According to DD-r2SCANH+SOC, La2SeF2Cl2 [R-3m] (-1.2% uniaxial strain along [1-100]) has a theoretical minimum direct energy gap of 4.510 eV.
At the DFT-LDA level, Sn2InAu [P4mm] (remark: doubtful) shows a mean Fermi velocity ⟨v_F⟩ of 8.323 10⁵ m/s.
At the r²SCAN level, RhMgCsCl6 [P312] (remark: without LO-TO splitting) shows a highest Γ-point phonon frequency of 334 cm^-1.
According to r²SCAN, Cd2Pb2SSe3 [P3m1] has a formation energy per atom of -0.60 eV atom⁻¹.
According to GGA-PBEsol, In2Te [R-3m] (at 8 GPa) has an average volume per atom of 25.2 Å^3/atom.
At the r²SCAN level, scandium monoselenide [P-6m2] shows a formation energy per atom of -1.73 eV atom⁻¹.
At the MACE-MPA-0 (machine-learned potential) level, CuPd2Fe [P4/mmm] (-1.5% uniaxial strain along [001]) shows an average volume per atom of 13.9 Å^3/atom.
According to MACE-MPA-0 (machine-learned potential), ordered GaAs0.4Sb0.6 [R-3m] (remark: without LO-TO splitting) has a highest Γ-point phonon frequency of 129 cm^-1.
According to HSE, SnWTa2S8 [P3m1] (remark: doubtful: it includes the strain energy of another functional's geometry) has a formation energy per atom of -0.77 eV atom⁻¹.
According to PET-MAD-S 1.6 (machine-learned potential), Sc3S4 [I4/mmm] has a formation energy per atom of -2.19 eV atom⁻¹.
At the GGA-PBEsol level, Al2VF4 [I4/mmm] (on the lattice of VTl2F4) (remark: without LO-TO splitting) shows a highest Γ-point phonon frequency of 702 cm^-1.
According to r²SCAN, BaZrCo2 [P4/mmm] has a theoretical bandgap energy of 0.00 eV.
At the MACE-MPA-0+D3(BJ) (machine-learned potential) level, Ta3NaRb2O9 [P-3m1] shows a Hill-averaged shear modulus G_H of 116.8 GPa, an E_VRH of 289.7 GPa, a single-crystal elastic constant C11 of 337.2 GPa, a single-crystal elastic constant C12 of 101.8 GPa, a single-crystal elastic constant C13 of 120.5 GPa and a single-crystal elastic constant C33 of 314.0 GPa.
According to HSE, SnPd2Nb [Fm-3m] has an electronic DOS in a window of about ±0.2 eV centered on the Fermi energy of 0.430 states/eV per atom and a mean Fermi velocity ⟨v_F⟩ of 5.635 10⁵ m/s.
In experiments on unstrained WSe2 (2H, P63/mmc), the band gap is 1.2 eV. According to GFN1-xTB (tight binding), 2H-tungsten(IV) selenide (+4.5% shear strain between [11-20] and [0001]) (remark: doubtful: it relaxed to a cell whose proportions differ from the given one's by over 8%) has a theoretical bandgap energy of 1.33 eV.
At the r²SCAN level, Na2KSbSe3S [Cm] shows a static relative permittivity of 10.7.
At the PBE0 level, MgLi2Br4 [Cmmm] (+1.5% shear strain between [100] and [001]) shows a theoretical minimum direct energy gap of 6.531 eV, an energy difference ΔE with respect to the unstrained lattice of 0.151 meV/atom and a shear stress σ_s of 0.135 GPa.
According to vdW-DF2, Ge3S2Se4 [P-3m1] has an average volume per atom of 25.5 Å^3/atom.
At the GGA-PBEsol level, SrCs2I3Cl [Immm] (on the lattice of Cs2CaI3Cl) shows a lowest optical-branch frequency at the BZ center (negative for an imaginary mode) of -48.04 cm^-1, an average ε_∞ of 3.186 and an isotropically averaged refractive index n(λ → ∞) of 1.785.
According to GGA-PBEsol, TeN2 [Fd-3m] has an electronic DOS in a window of about ±0.2 eV centered on the Fermi energy of 0.646 states/eV per atom.
At the r2SCAN+rVV10 level, PtNiMo2Ti8 [I4/mmm] shows a formation energy per atom of -0.27 eV atom⁻¹.
According to vdW-DF-cx, hexagonal Pd2Ge [P-62m] has an average volume per atom of 15.0 Å^3/atom.
At the GGA-PBEsol level, GaZnCuTi [Pmmm] shows an electronic DOS in a window of about ±0.2 eV centered on the Fermi energy of 0.678 states/eV per atom, a mean Fermi velocity ⟨v_F⟩ of 3.727 10⁵ m/s, a Hill-averaged shear modulus G_H of 58.98 GPa, an E_VRH of 153.6 GPa, an intraband plasma frequency ω_p (isotropic average) of 4.694 eV and a (ρλ)_avg over directions of 9.945 10⁻¹⁶ Ω m².
According to GGA-PBEsol, Cd2PbSSe2 [P-3m1] has a bulk modulus B_0 of 68 GPa.
According to DFT-LDA, ScRhNiCd [F-43m] has an electronic DOS in a window of about ±0.2 eV centered on the Fermi energy of 0.574 states/eV per atom and a mean Fermi velocity ⟨v_F⟩ of 3.494 10⁵ m/s.
According to r2SCAN+D4, wurtz-stannite CdAg2SiS4 has an average electron effective mass of 0.22 m_e.
According to SevenNet-l3i5 (machine-learned potential), PbLiNO [R3m] has a Hill-averaged shear modulus G_H of 24.42 GPa, an E_VRH of 64.73 GPa, a single-crystal elastic constant C11 of 117.0 GPa, a single-crystal elastic constant C12 of 50.80 GPa, a single-crystal elastic constant C13 of 32.51 GPa and a single-crystal elastic constant C33 of 97.08 GPa.
According to r²SCAN, CaLa2SbN [P4/mmm] has a unit-cell edge length a of 5.065 Å, a lattice parameter c of 4.914 Å, a volumetric mass density of 5.975 g/cm3 and a mean NN distance of 2.701 Å.
At the SevenNet-l3i5 (machine-learned potential) level, In6BiSbTe4 [C2/m] shows a lowest optical-branch frequency at the BZ center (negative for an imaginary mode) of -28.67 cm^-1.
At the HSE level, InKGe [P-6m2] shows an electronic DOS in a window of about ±0.2 eV centered on the Fermi energy of 0.030 states/eV per atom.
At the r2SCAN+D3(BJ)-ATM level, VAg2PO6 [C2/m] (at 2 GPa) shows a theoretical bandgap energy of 1.98 eV.
According to MACE-MPA-0 (machine-learned potential), ZrCdRb2O4 [I-4] has an average volume per atom of 21.2 Å^3/atom.